Computed values

Calculations on BiNbO4 (I41/a) with DFT (PBEsol) (remark: without LO-TO splitting) yield a highest phonon wavenumber at q = 0 (without LO–TO splitting) of 769 1/cm. Experiment gives BiNbO4 (Pnna) a highest zone-centre phonon of 894 cm⁻¹ (powder, Raman scattering at room temperature). With HSE06+D3(BJ), we obtain for TiSSe (P6_3mc, No. 186) (remark: doubtful) a calculated direct band gap of 0.706 eV. Calculations on Cu2WBr6 (R-3, No. 148) with hybrid DFT (HSE06) yield a magnetic moment of 0.22 μB/atom. Calculations on MnTe (Cmc2_1, No. 36) with PBEsol+SOC yield a maximum atom-resolved spin moment of 4.026 Bohr magnetons and a largest magnitude of the atomic orbital moment μL of 0.036 Bohr magnetons. Experimentally, MnTe (P63/mmc) has an ordered moment of 4.62 μB (for Mn, at 2 K, by neutron diffraction, on a single crystal). Calculations on Sr2N2Cl (C2/c, No. 15) (under biaxial strain of -3% in the (001) plane) with HISS yield a D(E) averaged from about 0.2 eV below to about 0.2 eV above EF of 0.104 states/eV per atom, a strain energy Es of 11.69 meV per atom and a mean in-plane stress σ∥ (positive = tensile) of -3.548 GPa. Calculations on Ta2CuAs4 (P-4m2) (on the lattice of Zr2CuAs4) with DFT (PBEsol) yield a D(E) averaged from about 0.2 eV below to about 0.2 eV above EF of 0.419 states/eV per atom. Calculations on In7P4Sb3 (R3m, No. 160) with PET-OMAD-S (machine-learned potential) yield a GH of 22.91 GPa, a VRH Young's modulus of 59.99 GPa, an elastic tensor component C11 of 85.31 GPa, an elastic tensor component C12 of 35.85 GPa, an elastic tensor component C13 of 33.44 GPa and an elastic tensor component C33 of 96.51 GPa. Calculations on ZrSiN2O (Cc, No. 9) with DFT-LDA yield an effective mass of electrons of 2.28 m₀. Calculations on Li2HfI6 (R-3, No. 148) with HSE06+D3 (remark: without LO-TO splitting) yield a highest phonon wavenumber at q = 0 (without LO–TO splitting) of 238 1/cm. Calculations on YNi2Zn3 (P6/mmm, No. 191) with BLYP yield an atomic volume of 15.6 Å3/atom. With rigid-ion Morse (force field), we obtain for Sr5CaO6 (C2/m, No. 12) a lowest ω_opt(Γ) (< 0 if imaginary) of 118.1 1/cm. With PET-MAD-S 1.6 (machine-learned potential), we obtain for Ga2SbTe2Se2 (Cm, No. 8) an atomic volume of 30.5 Å3/atom. With MACE-MPA-0 (machine-learned potential), we obtain for KCd2BO3BrCl (R3) an E_form of -1.78 eV atom⁻¹. Calculations on TiPtZn (Cmcm) with DFT (PBEsol) yield a D(E) averaged from about 0.2 eV below to about 0.2 eV above EF of 0.472 states/eV per atom, a GH of 53.64 GPa, a VRH Young's modulus of 146.0 GPa, a direction-averaged Drude plasma frequency of 3.374 eV, a bulk resistivity × MFP, directional mean of 17.39 10⁻¹⁶ Ω m² and a Poisson's ratio from the Hill-averaged bulk and shear moduli of 0.361. Calculations on HfAg2 (P4/nmm, No. 129) with BLYP (remark: doubtful) yield a D(E) averaged from about 0.2 eV below to about 0.2 eV above EF of 0.388 states/eV per atom. With DFT (PBEsol), we obtain for Sn2GeSi5 (P-42m) (+4.5% uniaxial strain along [110]) a strain energy Es of 14.94 meV per atom and a uniaxial normal stress (compression negative) of 4.389 GPa. With DFT (PBEsol), we obtain for RbYSnBr6 (P312, No. 149) (in the RbScSnBr6 lattice) a one-third of the trace of the high-frequency dielectric tensor of 3.544, a static refractive index n(0) averaged over directions of 1.883 and a birefringence n∥ − n⊥ relative to the optic axis of -0.200. With DFT (r2SCAN), we obtain for Al3SeS (P2/m) a lowest ω_opt(Γ) (< 0 if imaginary) of -125.2 1/cm. With DFT (PBEsol), we obtain for Zr6InGa2N3 (C2/m, No. 12) a calculated E_gap of 0.00 eV. Calculations on ordered Si0.25Ge0.75O2 (C2/m, No. 12) with DFT (r2SCAN) yield a calculated density of 5.809 g cm⁻³, an average nearest-neighbor distance ⟨dNN⟩ of 1.821 Å, a unit-cell parameter a of 8.691 Å, a lattice constant b of 5.644 Å, a cell parameter along the c axis of 4.359 Å and a β (conventional cell) of 90.19 degrees. Calculations on ordered Sr0.75Ca1.25NF (Cm, No. 8) with DFT-LDA (remark: doubtful) yield a harmonic mean of the directional hole effective masses of 1.818 m₀. With r2SCAN+D4, we obtain for K2Zn2STe2 (C2/m, No. 12) a harmonic mean of the directional hole effective masses of 0.509 m₀. With MACE-MPA-0 (machine-learned potential), we obtain for BiSbGeO5 (Cm, No. 8) an aggregate shear-wave velocity VS of 2.233 km/s and a θD from elastic constants of 296.1 K. With DFT (r2SCAN), we obtain for Ba2SrZn (Cmm2) an atomic volume of 46.6 Å3/atom.